First-principles data

SmScFe4Si4 (space group Pma2, orthorhombic) was studied in PBE, where its volume equals 14.1 Å³/atom.

Within non-SCC DFTB (tight binding), wurtzite SiC (-1.5% uniaxial strain along [0001], other dimensions held) is found to have a lowest zone-center optical phonon frequency (negative if imaginary) of 274.2 cm⁻¹.

wurtzite AlN (space group P63mc, hexagonal) (at 5 GPa) was studied in PBEsol, where its relative change in volume ΔV/V0 equals -2.343 %.

defect chalcopyrite CdAl2Te4 (-1.5% biaxial strain in the (001) plane) was studied in PET-OMat-S (machine-learned potential), where its volume equals 33.3 Å³/atom.

Ga2TeSe (space group P-6m2, hexagonal) (-0.8% uniaxial strain along [1-100]) was studied in PBEsol+D3(BJ), where its elastic strain energy equals 0.460 meV atom⁻¹ and its uniaxial stress (+ tensile, − compressive) equals -0.638 GPa.

Ga3AlO6 (space group Cm) (-2% uniaxial strain along [010]) was studied in PBEsol, where its volume equals 10.1 Å³/atom.

MgTaNbO6 (space group P42nm, tetragonal) was studied in HSE06@PBE, where its calculated lowest direct bandgap equals 4.453 eV.

Within PBEsol, Ga4PSb3 (space group Pmm2, orthorhombic) is found to have a ΔEf of -0.16 eV/atom.

Within PBEsol, AuGaGeTe4 (space group Aem2, orthorhombic) (remark: doubtful: it includes the strain energy of another functional's geometry) is found to have a ΔEf of 0.01 eV/atom.

Within PBE, SnPSe3 (space group P21/c, monoclinic) (-2% uniaxial strain along [100]) is found to have a volume of 27.0 Å³/atom. When unstrained SnPSe3 (P21/c) is measured, the volume is 25.25 Å³/atom (diffraction).

Within r2SCAN+rVV10, Ba3Hf3Al2O2 (space group P-4m2, tetragonal) is found to have an average DOS within approximately ±0.2 eV of the Fermi level of 0.470 states/eV per atom.

YAlO3 (space group R32, rhombohedral) was studied in PBE0, where its calculated lowest direct bandgap equals 6.641 eV.

Within r2SCAN, Zr2CN (space group R-3m, rhombohedral) (+2% biaxial strain in the (0001) plane) is found to have a strain along the (0001) plane normal of -1.148 %.

Within LDA (VWN)+U, CrF2 (space group P21/c, monoclinic) (+2.4% biaxial strain in the (100) plane) is found to have a net magnetization of 1.33 Bohr magnetons per atom.

Within LDA, Ag2Y (space group Fd-3m, cubic) (on the lattice of Li2Y) is found to have a νH of 0.401, a polycrystalline longitudinal sound velocity of 3.178 km s⁻¹, a polycrystalline transverse sound velocity of 1.290 km s⁻¹ and a Debye temperature derived from elastic moduli of 155.7 K.

Within PBE, a sheet of MoSSe (remark: without LO-TO splitting) is found to have an ω_max(Γ) of 429 cm⁻¹.

Within MACE-MPA-0 (machine-learned potential), KScZr2O6 (space group Amm2, orthorhombic) is found to have a VRH shear modulus G of 30.74 GPa, a Hill-averaged Young's modulus of 85.02 GPa, a νH of 0.383, a polycrystalline longitudinal sound velocity of 6.302 km s⁻¹, a polycrystalline transverse sound velocity of 2.746 km s⁻¹ and a Debye temperature derived from elastic moduli of 376.3 K.

orthorhombic Ba2SiO4 (space group Pnma) (-0.75% biaxial strain in the (010) plane) was studied in rigid-ion Morse (force field), where its elastic strain energy equals 0.829 meV atom⁻¹ and its mean in-plane stress σ∥ (positive = tensile) equals -1.081 GPa.

A freestanding sheet of SnGeSeTe (-0.8% uniaxial strain along a shortest lattice vector) was studied in rev-vdW-DF2, where its calculated lowest direct bandgap equals 0.735 eV.

Y2FeSi2 (space group C2/m, monoclinic) was studied in PBE, where its maximum local spin moment equals 0.000 Bohr magnetons.

Within HSE06@PBE, TaNbO5 (space group P21/m, monoclinic) (+3.38% shear strain between [010] and [100]) is found to have a calculated bandgap energy of 4.12 eV.

Nd2PtO4 (space group Fmmm, orthorhombic) was studied in PET-OMat-S (machine-learned potential), where its volume equals 14.9 Å³/atom.

Within MACE-MPA-0 (machine-learned potential), CaHfFe4 (space group F-43m, cubic) is found to have a volume of 15.2 Å³/atom.

Within PBE, L10 NiAu (spins alternating (100) planes) (remark: doubtful) is found to have an average DOS within approximately ±0.4 eV of the Fermi level of 1.129 states/eV per atom.